DFT results

[LDA+SOC] BaIrF₆ (R3̄m): calculated bandgap = 0.3 eV
[DFT-PBEsol] Cd₂HfO₄ (C2/m): static dielectric constant ε_0 = 22
[DFT-r2SCAN] Rb2NaInBr4 (P2/m): formation energy = -1.7 eV per atom
[DFT-HSE06] MoRh (P4/mmm) (remark: doubtful: it includes the strain energy of another functional's geometry): formation energy = -0.2 eV per atom
[SevenNet-0 (machine-learned potential)] ScIr₂NiB (P4/mmm) (remark: without LO-TO splitting): highest phonon wavenumber at q = 0 (without LO–TO splitting) = 556 cm-1
[PBE0] ZnZrO₃ (R3̄), on the lattice of ZnTiO3: calculated bandgap = 6.3 eV
[DFT-HSE06] ZrAgAu (I4mm): formation energy = -0.3 eV per atom
[MS1] AlB2-type TiB₂: V/N = 9 Å³/atom [experimental value: volume 8.55 Å³/atom (diffraction)]
[DFT-HSE06] La₂NdYPd₄ (Cm): magnetic moment per atom = 0.4 μ_B/atom
[DFT-r2SCAN] Ca₂PdN₂ (I4/mmm): density of electronic states g(E) within roughly 0.2 eV on either side of the Fermi level = 0.876 states/eV per atom, polarization-averaged intraband plasma energy = 3.058 eV, Drude plasma frequency for light polarized in the basal plane = 2.983 eV, c-axis unscreened plasma energy = 3.202 eV, mean ρ_0 × λ over crystal directions = 12.83 10⁻¹⁶ Ω m², basal-plane ρλ = 13.33 10⁻¹⁶ Ω m²
[DFT-r2SCAN] Ba₂CuNiO₄ (C2/m), -1% biaxial strain in the (001) plane (remark: without LO-TO splitting): highest phonon wavenumber at q = 0 (without LO–TO splitting) = 579 cm-1
[PET-OMat-S (machine-learned potential)] Na₂GeCl₄ (Cmmm): V/N = 26 Å³/atom
[DFT-PBEsol] In₂Al₂S₂TeSe (Pm): static dielectric constant ε_0 = 18
[DD-r2SCANH] wurtzite GaN (P6₃mc), -1% biaxial strain in the (10-10) plane: calculated bandgap = 3.6 eV [experimental value: unstrained GaN (P63mc): band gap 3.4 eV (bulk)]
[DFT-PBEsol] Zn₂SiO₄-III (Pnma), +1% biaxial strain in the (010) plane, other dimensions held: lowest zone-center optical phonon frequency (negative if imaginary) = 66.40 cm-1, direction-averaged optical dielectric constant = 3.224, isotropically averaged refractive index n(λ → ∞) = 1.796 [experimental value: unstrained Zn2SiO4 (willemite): refractive index 1.691 (natural mineral)]
[PET-OMat-S (machine-learned potential)] ordered Cs₀.₅Rb₁.₅S (P4̄m2): formation energy = -1.0 eV per atom
[SevenNet-l3i5 (machine-learned potential)] CoAg₃Zn₄ (P4/mmm): V/N = 15 Å³/atom
[MEAM (force field)] fluorite-type PtAl2 (Fm-3m) (remark: without LO-TO splitting): highest phonon wavenumber at q = 0 (without LO–TO splitting) = 400 cm-1
[AM05] Ca₂Ag₃Au (R3̄m): calculated bandgap = 0.0 eV
[DFT-HSE06] K₂CuBi (Cmcm): electron band mass = 0.18 m_0
[HSEsol] MgTi2C (R3m): density of electronic states g(E) within roughly 0.2 eV on either side of the Fermi level = 0.451 states/eV per atom, average electron speed at the Fermi level = 4.111 10⁵ m/s
[PBE0] Sc2AlN3 (I4/mmm), +2% biaxial strain in the (001) plane: calculated bandgap = 2.0 eV
[DFT-r2SCAN] BaCoCuP₂ (I4̄m2): V/N = 19 Å³/atom
[DFT (LDA)] BSe (R-3m): lowest zone-center optical phonon frequency (negative if imaginary) = 128.3 cm-1